Within HSE06, C20H28Na2O26Zn (C2/m) is found to have a calculated VBM–CBM gap of 3.6 eV.
Na2Tl2PdO6 (C2/m, no. 12) was studied in HSE06, where its calculated VBM–CBM gap equals 2.7 eV.
Within HSE06, RbNa2GeF8 (P2/m) is found to have a calculated VBM–CBM gap of 4.4 eV.
Within r²SCAN, Y2Zn5Ga3 (P-4m2, no. 115) is found to have a calculated VBM–CBM gap of 0.0 eV.
Within HSE06, BaFeC (P4/nmm, no. 129) is found to have a calculated VBM–CBM gap of 0.0 eV.
Within HSE06, K3NpMo2O10 (P-1, no. 2) is found to have a calculated VBM–CBM gap of 4.0 eV.
Within HSE06, Ag4Zn6F19 (C2, no. 5) is found to have a calculated VBM–CBM gap of 0.2 eV.
PbInSbBr6 (P-31c, no. 163) was studied in r2SCAN+rVV10, where its calculated VBM–CBM gap equals 1.6 eV.
Sc10NiZn3 (P63/mmc, no. 194) was studied in r²SCAN, where its calculated VBM–CBM gap equals 0.0 eV.
Tl2CuVCl6 (P-3m1, no. 164) was studied in HSE06, where its calculated VBM–CBM gap equals 1.7 eV.
Within HSE06, BaWF5 (C2/c, no. 15) is found to have a calculated VBM–CBM gap of 3.1 eV.
CrSe3 (P21/c, no. 14) was studied in r2SCAN+rVV10, where its calculated VBM–CBM gap equals 0.9 eV.
CsTlRuBr6 (P312, no. 149) was studied in HSE06, where its calculated VBM–CBM gap equals 1.3 eV.
CsHg2AlS4 (I222, no. 23) was studied in HSE06, where its calculated VBM–CBM gap equals 2.8 eV.
SrBi2S4 (Pnma, no. 62) was studied in HSE06, where its calculated VBM–CBM gap equals 2.2 eV.
Within HSE06, AgAu7Ga2 (I4/mmm, no. 139) is found to have a calculated VBM–CBM gap of 0.0 eV.
Within r2SCAN+rVV10, C9H10BrIO (P-1) is found to have a calculated VBM–CBM gap of 2.8 eV.
In experiments on FeTe2 (Pnnm), the band gap is 0.35 eV (electrical transport). iron ditelluride (C2/m, no. 12) was studied in HSE06, where its calculated VBM–CBM gap equals 0.0 eV.
Within HSE06, Ba4BiPO (I4mm, no. 107) is found to have a calculated VBM–CBM gap of 1.1 eV.
Within HSE06, K2PaSbO6 (P4/mmm, no. 123) is found to have a calculated VBM–CBM gap of 4.0 eV.
CuGaSiSe4 (I-4) was studied in HSE06, where its calculated VBM–CBM gap equals 2.6 eV.
Within r2SCAN+rVV10, LaZrSe3 (C2/m, no. 12) is found to have a calculated VBM–CBM gap of 0.0 eV.
Within HSE06, RbTlHgCl4 (P21/m) is found to have a calculated VBM–CBM gap of 4.0 eV.
Within r2SCAN+rVV10, ZnSc2Te4 (Fd-3m, no. 227) is found to have a calculated VBM–CBM gap of 0.0 eV.
Within HSE06, Na2Ca3Cl8 (C2/m, no. 12) is found to have a calculated VBM–CBM gap of 6.9 eV.
MnZr2S4 (C2/m, no. 12) was studied in HSE06, where its calculated VBM–CBM gap equals 0.0 eV.
Lu2Br3 (C2/m, no. 12) was studied in HSE06, where its calculated VBM–CBM gap equals 1.3 eV.
Measurements on PrPt2B2C (I4/mmm) find a band gap of 0 eV (LuNi2B2C type, a metal, no gap). Within r²SCAN, PrPt2B2C (I4/mmm) (remark: 4f levels left out) is found to have a calculated VBM–CBM gap of 0.0 eV.
Within HSE06, C16H12FeN6S4 (P21/c, no. 14) is found to have a calculated VBM–CBM gap of 0.6 eV.
Within r²SCAN, Ba3MgSi2 (Ibam, no. 72) is found to have a calculated VBM–CBM gap of 0.2 eV.
Within HSE06, Ba3Lu2O6 (I4/mmm) is found to have a calculated VBM–CBM gap of 3.9 eV.
Within r2SCAN+rVV10, SrSb3 (C2/m, no. 12) is found to have a calculated VBM–CBM gap of 0.0 eV.